Computed values

- LiMn2Ge3O9 [P-1]: PBE+U lattice constant a 6.613 Å, lattice constant b 7.834 Å, lattice constant c 7.933 Å
- trigonal Hf3Ta2Se8Te2 [P3m1], under an applied pressure of 0.5 GPa: r2SCAN+D3(BJ) lattice constant a 3.665 Å, lattice constant c 31.48 Å, density 8.090 g/cm³, mean distance to the nearest neighbour 2.658 Å, shortest distance from Ta to its first shell of neighbours 2.624 Å, longest distance from Ta to its first shell of neighbours 2.625 Å
- monoclinic ScAlO3 (scandium aluminate) [C2/m], biaxial ε_∥ = +0.8%, (001) plane: GGA-PBEsol lattice constant a 12.70 Å, lattice constant b 3.141 Å, lattice constant c 5.816 Å, density 3.511 g/cm³, mean distance to the nearest neighbour 1.833 Å, shortest distance from Sc to its first shell of neighbours 2.035 Å [experimental value: unstrained ScAlO3 (perovskite, Pnma): density = 4.28 g/cm³]
- monoclinic Mn2P2O7 (manganese pyrophosphate) [C2/m], starting from the C2/m structure: DFT-LDA lattice constant a 6.530 Å, lattice constant b 8.415 Å, lattice constant c 4.503 Å, density 3.904 g/cm³, mean distance to the nearest neighbour 1.630 Å, β of the conventional cell 102.7 ° [experimental value: a = 6.62, b = 8.578, c = 4.538 Å (powder, 296 K, X-ray diffraction, on the paper's own axes), density = 3.71 g/cm³]
- monoclinic Si4Ge3Sn [Pm]: GGA-PBE lattice constant a 6.630 Å, lattice constant b 4.014 Å, lattice constant c 6.983 Å, density 4.012 g/cm³, mean distance to the nearest neighbour 2.433 Å, β of the conventional cell 90.01 °
- Se [C2/m]: r2SCAN+D3(BJ) lattice constant a 6.847 Å, lattice constant b 3.785 Å, lattice constant c 5.192 Å, density 5.851 g/cm³, mean distance to the nearest neighbour 2.636 Å, β of the conventional cell 92.18 ° [experimental value: Se (hexagonal-rhombohedral (grey, metallic), P3121): density = 4.82 g/cm³]
- rhombohedral Al2NP [R3m], biaxial ε_∥ = +1.5%, (0001) plane: GGA-PBE lattice constant a 3.534 Å, lattice constant c 17.37 Å, density 2.625 g/cm³, mean distance to the nearest neighbour 2.050 Å, shortest distance from N to its first shell of neighbours 1.910 Å, longest distance from N to its first shell of neighbours 2.105 Å
- monoclinic Ti2GeSi3 [P2/c], biaxial ε_∥ = -1%, (001) plane: GGA-PBEsol lattice constant a 4.766 Å, lattice constant b 8.194 Å, lattice constant c 4.911 Å, density 5.005 g/cm³, mean distance to the nearest neighbour 2.541 Å, shortest distance from Ti to its first shell of neighbours 2.548 Å